Calculated properties

Formula & Space group & System & Theory & Remark & Result & experimental value \\
\hline
AlGaO3 & Cc, No. 9 & - & BLYP & - & ΔEf -2.53 eV per atom & - \\
Sn2SbAuTe5 & P3m1 & - & PBEsol & - & mean density of states in a window of roughly ±0.2 eV centred on EF 0.526 states/eV per atom & - \\
GaIn3P3As & R3m, No. 160 & +2% biaxial strain in the (0001) plane & PBEsol & - & average volume per atom 25.4 Å³/atom & - \\
AuCsSe & Cmcm, No. 63 & +1.2% uniaxial strain along [100] & r2SCAN+D3(BJ) & - & energy difference ΔE with respect to the unstrained lattice 0.574 meV/atom; σ (uniaxial, tension positive) 0.476 GPa & - \\
hcp Ta & P6_3/mmc, No. 194 & - & MS2 & - & average volume per atom 18.1 Å³/atom & Ta (P-421m): volume = 18.44 Å³/atom (295 K, diffraction) \\
PtPdGeSi & Pm, No. 6 & -1.2% uniaxial strain along [001] & MACE-MPA-0 (machine-learned potential) & - & average volume per atom 15.7 Å³/atom & - \\
AlInO3 & R3c, No. 161 & +1% biaxial strain in the (11-20) plane & PBEsol & - & calculated minimum direct band gap 2.336 eV & - \\
BiInPI & - & ultrathin sheet & PBEsol & doubtful & conduction band minimum below the vacuum level 4.39 eV & - \\